Simulation summary

At the Boltzmann equation in r2SCAN level, LiVSe<sub>2</sub> [P6<sub>3</sub>/mmc] (temperature: 300) (remark: without scattering by spins) shows an orientation-averaged phonon thermal conductivity at room temperature from r²SCAN Boltzmann transport calculations of 6.71 W/m·K, a lowest directional κ<sub>L</sub> at room temperature (r2SCAN) of 2.04 W/m·K and a lattice thermal conductivity anisotropy κ<sub>max</sub>/κ<sub>min</sub> at room temperature (r2SCAN) of 4.4. According to Boltzmann equation in r2SCAN, LaSbSiO6 [P6322] (temperature: 300) has an orientation-averaged phonon thermal conductivity at room temperature from r²SCAN Boltzmann transport calculations of 11.10 W/m·K, a lattice thermal conductivity along the least conductive direction at room temperature (BTE, r2SCAN) of 10.29 W/m·K, a ratio of κ<sub>L</sub> in the most conductive direction to that in the least conductive at room temperature (Boltzmann transport, r²SCAN) of 1.12, a mean relative phonon linewidth at room temperature (BTE, r2SCAN) of 0.93 % and a relative coherence contribution to the lattice thermal conductivity at room temperature (BTE, r2SCAN) of 2.18 %. At the Boltzmann equation in r2SCAN level, silicon ditelluride (SiTe<sub>2</sub>) [I-42d] (temperature: 300) shows an orientation-averaged phonon thermal conductivity at room temperature from r²SCAN Boltzmann transport calculations of 3.27 W/m·K, a lattice thermal conductivity along the least conductive direction at room temperature (BTE, r2SCAN) of 3.09 W/m·K, a ratio of κ<sub>L</sub> in the most conductive direction to that in the least conductive at room temperature (Boltzmann transport, r²SCAN) of 1.17, a mean relative phonon linewidth at room temperature (BTE, r2SCAN) of 0.70 % and a relative coherence contribution to the lattice thermal conductivity at room temperature (BTE, r2SCAN) of 2.00 %. According to Boltzmann equation in r2SCAN, Tl2AgGa3Al4S12 [P21] (temperature: 300) has an orientation-averaged phonon thermal conductivity at room temperature from r²SCAN Boltzmann transport calculations of 0.44 W/m·K, a lattice thermal conductivity along the least conductive direction at room temperature (BTE, r2SCAN) of 0.34 W/m·K, a ratio of κ<sub>L</sub> in the most conductive direction to that in the least conductive at room temperature (Boltzmann transport, r²SCAN) of 1.64, a mean phonon Γ/ω (r2SCAN, 300 K) of 4.3 % and a wave-like tunneling fraction of the lattice thermal conductivity at room temperature calculated with r2SCAN of 50 %. At the Boltzmann equation in r2SCAN+rVV10 level, Be4TeS3 [I-42m] (temperature: 300) shows an orientation-averaged phonon thermal conductivity at room temperature from r²SCAN Boltzmann transport calculations of 40.16 W/m·K, a lattice thermal conductivity along the least conductive direction at room temperature (dispersion-corrected r2SCAN) of 39.8 W/m·K, a ratio of κ<sub>L</sub> in the most conductive direction to that in the least conductive at room temperature (Boltzmann transport, r²SCAN) of 1.01, a mean relative phonon linewidth at room temperature (BTE, r2SCAN) of 0.35 % and a relative coherence contribution to the lattice thermal conductivity at room temperature (BTE, r2SCAN) of 0.33 %. According to Boltzmann equation in r2SCAN+rVV10, mercury indium selenide (HgIn<sub>2</sub>Se<sub>4</sub>) [P-42m] (temperature: 300) has an orientation-averaged phonon thermal conductivity at room temperature from r²SCAN Boltzmann transport calculations of 1.97 W/m·K, a lattice thermal conductivity along the least conductive direction at room temperature (BTE, r2SCAN) of 1.48 W/m·K, a ratio of κ<sub>L</sub> in the most conductive direction to that in the least conductive at room temperature (Boltzmann transport, r²SCAN) of 1.50, a mean relative phonon linewidth at room temperature (BTE, r2SCAN) of 2.15 % and a relative coherence contribution to the lattice thermal conductivity at room temperature (BTE, r2SCAN) of 4.53 %. According to Boltzmann equation in r2SCAN+rVV10, BaTe3 [P-421m] (temperature: 300) has an orientation-averaged phonon thermal conductivity at room temperature from r²SCAN Boltzmann transport calculations of 0.84 W/m·K, a lattice thermal conductivity along the least conductive direction at room temperature (BTE, r2SCAN) of 0.77 W/m·K, a ratio of κ<sub>L</sub> in the most conductive direction to that in the least conductive at room temperature (Boltzmann transport, r²SCAN) of 1.25, a mean relative phonon linewidth at room temperature (BTE, r2SCAN) of 2.87 % and a relative coherence contribution to the lattice thermal conductivity at room temperature (BTE, r2SCAN) of 10.43 %. According to Boltzmann equation in r2SCAN, spinel magnesium cobaltite (temperature: 300) has an orientation-averaged phonon thermal conductivity at room temperature from r²SCAN Boltzmann transport calculations of 64.22 W/m·K, a lattice thermal conductivity along the least conductive direction at room temperature (BTE, r2SCAN) of 64.22 W/m·K, a ratio of κ<sub>L</sub> in the most conductive direction to that in the least conductive at room temperature (Boltzmann transport, r²SCAN) of 1.00, a mean relative phonon linewidth at room temperature (BTE, r2SCAN) of 0.39 % and a relative coherence contribution to the lattice thermal conductivity at room temperature (BTE, r2SCAN) of 1.68 %. According to Boltzmann equation in r2SCAN, AgGaSi<sub>2</sub>As<sub>4</sub> [I-4] (temperature: 300, grain: 50) has an orientation-averaged phonon thermal conductivity at room temperature from r²SCAN Boltzmann transport calculations of 10.32 W/m·K, a lattice thermal conductivity along the least conductive direction at room temperature (BTE, r2SCAN) of 8.68 W/m·K, a ratio of κ<sub>L</sub> in the most conductive direction to that in the least conductive at room temperature (Boltzmann transport, r²SCAN) of 1.28, a mean relative phonon linewidth at room temperature (BTE, r2SCAN) of 0.72 %, a relative coherence contribution to the lattice thermal conductivity at room temperature (BTE, r2SCAN) of 0.68 % and a r2SCAN orientationally averaged lattice thermal conductivity κ<sub>lat</sub> for 50 nm grains at room temperature of 3.4 W/m·K. At the Boltzmann equation in r2SCAN+rVV10 level, HgCdS2 [P-4m2] (temperature: 300) shows an orientation-averaged phonon thermal conductivity at room temperature from r²SCAN Boltzmann transport calculations of 0.97 W/m·K, a lattice thermal conductivity along the least conductive direction at room temperature (BTE, r2SCAN) of 0.63 W/m·K, a ratio of κ<sub>L</sub> in the most conductive direction to that in the least conductive at room temperature (Boltzmann transport, r²SCAN) of 1.80, a mean relative phonon linewidth at room temperature (dispersion-corrected r2SCAN) of 6.0 % and a relative coherence contribution to the lattice thermal conductivity at room temperature (BTE, r2SCAN) of 11.27 %. At the Boltzmann equation in r2SCAN level, CeTa<sub>3</sub>Se<sub>6</sub> [P6<sub>3</sub>22] (temperature: 300) (remark: without scattering by spins) shows an orientation-averaged phonon thermal conductivity at room temperature from r²SCAN Boltzmann transport calculations of 5.56 W/m·K, a lowest directional κ<sub>L</sub> at room temperature (r2SCAN) of 2.68 W/m·K and a lattice thermal conductivity anisotropy κ<sub>max</sub>/κ<sub>min</sub> at room temperature (r2SCAN) of 2.6. According to Boltzmann equation in r2SCAN, GeTe2 [I41/acd] (temperature: 300) has an orientation-averaged phonon thermal conductivity at room temperature from r²SCAN Boltzmann transport calculations of 0.25 W/m·K, a lattice thermal conductivity along the least conductive direction at room temperature (BTE, r2SCAN) of 0.23 W/m·K, a ratio of κ<sub>L</sub> in the most conductive direction to that in the least conductive at room temperature (Boltzmann transport, r²SCAN) of 1.29, a mean phonon Γ/ω (r2SCAN, 300 K) of 2.7 % and a wave-like tunneling fraction of the lattice thermal conductivity at room temperature calculated with r2SCAN of 42 %. At the Boltzmann equation in r2SCAN+rVV10 level, Si<sub>2</sub>CS<sub>2</sub> [I-4m2] (temperature: 300) shows an orientation-averaged phonon thermal conductivity at room temperature from r²SCAN Boltzmann transport calculations of 98.25 W/m·K, a mean relative phonon linewidth at room temperature (dispersion-corrected r2SCAN) of 0.3 % and a relative coherence contribution to the lattice thermal conductivity at room temperature (BTE, r2SCAN) of 0.12 %. According to Boltzmann equation in r2SCAN+rVV10, NiAs-type magnesium sulfide (temperature: 300, grain: 20) has an orientation-averaged phonon thermal conductivity at room temperature from r²SCAN Boltzmann transport calculations of 10.31 W/m·K, a lattice thermal conductivity along the least conductive direction at room temperature (BTE, r2SCAN) of 9.78 W/m·K, a ratio of κ<sub>L</sub> in the most conductive direction to that in the least conductive at room temperature (Boltzmann transport, r²SCAN) of 1.16, a mean relative phonon linewidth at room temperature (BTE, r2SCAN) of 1.45 %, a relative coherence contribution to the lattice thermal conductivity at room temperature (BTE, r2SCAN) of 2.44 % and a direction-averaged lattice thermal conductivity κ<sub>L</sub> for 20 nm grains at room temperature from dispersion-corrected r2SCAN of 5.8 W/m·K. According to Boltzmann equation in r2SCAN+rVV10, antimony telluride (Sb<sub>2</sub>Te<sub>3</sub>) [P6<sub>3</sub>mc] (temperature: 300) has an orientation-averaged phonon thermal conductivity at room temperature from r²SCAN Boltzmann transport calculations of 1.45 W/m·K, a lattice thermal conductivity along the least conductive direction at room temperature (BTE, r2SCAN) of 0.50 W/m·K, a ratio of κ<sub>L</sub> in the most conductive direction to that in the least conductive at room temperature (Boltzmann transport, r²SCAN) of 3.88, a mean relative phonon linewidth at room temperature (BTE, r2SCAN) of 3.40 % and a relative coherence contribution to the lattice thermal conductivity at room temperature (BTE, r2SCAN) of 11.00 %. Measurements on Sb2Te3 (tetradymite, R-3m) find a thermal conductivity of 2.4 W/(m K) (300 K). According to Boltzmann equation in r2SCAN, PdPtS<sub>2</sub> [P4<sub>2</sub>/m] (temperature: 300) has an orientation-averaged phonon thermal conductivity at room temperature from r²SCAN Boltzmann transport calculations of 23.38 W/m·K, a lattice thermal conductivity along the least conductive direction at room temperature (BTE, r2SCAN) of 23.04 W/m·K, a ratio of κ<sub>L</sub> in the most conductive direction to that in the least conductive at room temperature (Boltzmann transport, r²SCAN) of 1.04, a mean phonon Γ/ω (r2SCAN, 300 K) of 0.2 % and a relative coherence contribution to the lattice thermal conductivity at room temperature (BTE, r2SCAN) of 0.47 %. According to Boltzmann equation in r2SCAN, Ra6TmAc(BO3)6 [R-3] (temperature: 300) has an orientation-averaged phonon thermal conductivity at room temperature from r²SCAN Boltzmann transport calculations of 0.64 W/m·K, a lattice thermal conductivity along the least conductive direction at room temperature (BTE, r2SCAN) of 0.57 W/m·K, a ratio of κ<sub>L</sub> in the most conductive direction to that in the least conductive at room temperature (Boltzmann transport, r²SCAN) of 1.36, a mean relative phonon linewidth at room temperature (BTE, r2SCAN) of 7.92 % and a relative coherence contribution to the lattice thermal conductivity at room temperature (BTE, r2SCAN) of 50.35 %. According to Boltzmann equation in r2SCAN, CrTiO2N [Cc] (temperature: 300) (remark: without scattering by spins) has an orientation-averaged phonon thermal conductivity at room temperature from r²SCAN Boltzmann transport calculations of 19.34 W/m·K, a lattice thermal conductivity along the least conductive direction at room temperature (BTE, r2SCAN) of 18.66 W/m·K and a ratio of κ<sub>L</sub> in the most conductive direction to that in the least conductive at room temperature (Boltzmann transport, r²SCAN) of 1.09. According to Boltzmann equation in r2SCAN+rVV10, AlSi<sub>4</sub>C<sub>4</sub>N [R3m] (temperature: 300, grain: 20) has an orientation-averaged phonon thermal conductivity at room temperature from r²SCAN Boltzmann transport calculations of 260.84 W/m·K, a lattice thermal conductivity along the least conductive direction at room temperature (BTE, r2SCAN) of 204.17 W/m·K, a ratio of κ<sub>L</sub> in the most conductive direction to that in the least conductive at room temperature (Boltzmann transport, r²SCAN) of 1.42, a mean relative phonon linewidth at room temperature (BTE, r2SCAN) of 0.15 % and a direction-averaged lattice thermal conductivity κ<sub>L</sub> for 20 nm grains at room temperature from dispersion-corrected r2SCAN of 29.44 W/m·K. At the Boltzmann equation in r2SCAN+rVV10 level, tetradymite-type Bi<sub>2</sub>Te<sub>2</sub>Se [R-3m] (temperature: 300) shows an orientation-averaged phonon thermal conductivity at room temperature from r²SCAN Boltzmann transport calculations of 1.94 W/m·K, a lattice thermal conductivity along the least conductive direction at room temperature (BTE, r2SCAN) of 0.71 W/m·K, a ratio of κ<sub>L</sub> in the most conductive direction to that in the least conductive at room temperature (Boltzmann transport, r²SCAN) of 3.62, a mean relative phonon linewidth at room temperature (BTE, r2SCAN) of 2.98 % and a relative coherence contribution to the lattice thermal conductivity at room temperature (BTE, r2SCAN) of 5.43 %. Experiment gives it a thermal conductivity of 0.013 W/(cm K) (300 K, lattice part, n-type). At the Boltzmann equation in r2SCAN level, sillimanite (Al<sub>2</sub>SiO<sub>5</sub>) (temperature: 300) shows an orientation-averaged phonon thermal conductivity at room temperature from r²SCAN Boltzmann transport calculations of 18.57 W/m·K, a lattice thermal conductivity along the least conductive direction at room temperature (BTE, r2SCAN) of 13.12 W/m·K, a ratio of κ<sub>L</sub> in the most conductive direction to that in the least conductive at room temperature (Boltzmann transport, r²SCAN) of 2.17, a mean relative phonon linewidth at room temperature (BTE, r2SCAN) of 0.84 % and a relative coherence contribution to the lattice thermal conductivity at room temperature (BTE, r2SCAN) of 4.09 %. In the lab, it shows a thermal conductivity of 10.8 W/(m K) (polycrystal, 97% dense, 308 K, steady-state). At the Boltzmann equation in r2SCAN+rVV10 level, PbGe<sub>2</sub>Te<sub>3</sub> [P3m1] (temperature: 300) shows an orientation-averaged phonon thermal conductivity at room temperature from r²SCAN Boltzmann transport calculations of 1.08 W/m·K, a lattice thermal conductivity along the least conductive direction at room temperature (BTE, r2SCAN) of 0.74 W/m·K, a ratio of κ<sub>L</sub> in the most conductive direction to that in the least conductive at room temperature (Boltzmann transport, r²SCAN) of 1.69, a mean relative phonon linewidth at room temperature (BTE, r2SCAN) of 3.80 % and a relative coherence contribution to the lattice thermal conductivity at room temperature (BTE, r2SCAN) of 17.00 %. According to Boltzmann equation in r2SCAN, Y<sub>2</sub>IrO<sub>6</sub> [P2<sub>1</sub>/c] (temperature: 300, grain: 50) (remark: without scattering by spins) has an orientation-averaged phonon thermal conductivity at room temperature from r²SCAN Boltzmann transport calculations of 3.73 W/m·K, a lattice thermal conductivity along the least conductive direction at room temperature (BTE, r2SCAN) of 2.33 W/m·K, a ratio of κ<sub>L</sub> in the most conductive direction to that in the least conductive at room temperature (Boltzmann transport, r²SCAN) of 2.07 and a r2SCAN orientationally averaged lattice thermal conductivity κ<sub>lat</sub> for 50 nm grains at room temperature of 2.2 W/m·K. According to Boltzmann equation in r2SCAN, ZnPd3O7 [R-3] (temperature: 300) has an orientation-averaged phonon thermal conductivity at room temperature from r²SCAN Boltzmann transport calculations of 37.20 W/m·K, a lowest directional κ<sub>L</sub> at room temperature (r2SCAN) of 8.08 W/m·K, a lattice thermal conductivity anisotropy κ<sub>max</sub>/κ<sub>min</sub> at room temperature (r2SCAN) of 6.4, a mean phonon Γ/ω (r2SCAN, 300 K) of 0.6 % and a relative coherence contribution to the lattice thermal conductivity at room temperature (BTE, r2SCAN) of 1.00 %.